According to DFT-r2SCAN, Hf₂TiCN₂ (I4/mmm, #139) has a room-temperature resistivity of 15 μΩ-cm.
At the DFT-r2SCAN level, SrRh₃Sn₂ (P6mm, #183) shows an average volume per atom of 20 Å3/atom.
According to DFT-r2SCAN, V6WPt (I4/mmm) has a mass density of 10.42 g/cm3, a mean nearest-neighbour distance of 2.580 Å, a cell parameter a of 4.243 Å, a c-axis length of 12.12 Å and a first-shell ⟨d⟩ at the V site of 2.678 Å.
At the HISS level, Ga₂SeTe₂ (Imm2, #44) (pressurized to 4 GPa) shows a calculated E_gap of 1.9 eV. Experimentally, Ga2SeTe2 (defect zincblende, vacancies without long-range order, F-43m) at ambient pressure has a band gap of 1.27 eV (optical transmission and reflectance).